Simulation summary

We ran r2SCAN meta-GGA on Ag5Al3 in Pmm2 and found that its volume is 17 Å³ per atom.

When MgHfNiCu intermetallic in F-43m, #216 is calculated with r2SCAN meta-GGA, the volume is 15 Å³ per atom.

When NbPt5Al4 intermetallic in Pmmm, #47 is calculated with r2SCAN meta-GGA, the volume is 15 Å³ per atom.

When Tl2Np2PuS6 (thallium neptunium plutonium sulfide) in C2/m, #12 is calculated with r2SCAN+rVV10, the volume is 29 Å³ per atom.

When ClTe in C2/m, #12 is calculated with r2SCAN+rVV10, the volume is 29 Å³ per atom.

When ErCoSi2 in Cmcm is calculated with r2SCAN meta-GGA, the volume is 16 Å³ per atom.

We ran r2SCAN+rVV10 on Br6CsI2Pd in C2, #5 and found that its volume is 41 Å³ per atom.

We ran r2SCAN meta-GGA on Au8Sn2Ge (gold tin germanide) in C2/m, #12 and found that its volume is 21 Å³ per atom.

When La4AuGa3 intermetallic in Pmm2, #25 is calculated with r2SCAN meta-GGA, the volume is 28 Å³ per atom.

When CaEuCu2As2 in P-3m1 is calculated with r2SCAN meta-GGA, the volume is 20 Å³ per atom.

When Hf4Ru5Ga intermetallic in P4/mmm, #123 is calculated with r2SCAN meta-GGA, the volume is 16 Å³ per atom.

When BaPdGa3 intermetallic in I4mm, #107 is calculated with r2SCAN meta-GGA, the volume is 22 Å³ per atom.

When PrCu4Al8 in I4/mmm is calculated with r2SCAN meta-GGA, the volume is 15 Å³ per atom.

When C10H10N4O2 in P-1, #2 is calculated with r2SCAN+rVV10, the volume is 9 Å³ per atom.

When SrYZn2 intermetallic in P4/mmm, #123 is calculated with r2SCAN meta-GGA, the volume is 25 Å³ per atom.

We ran r2SCAN+rVV10 on C2H9NO6P2 in P-1 and found that its volume is 9 Å³ per atom. Measurements on it find a volume of 9.01 Å³/atom (296 K, diffraction).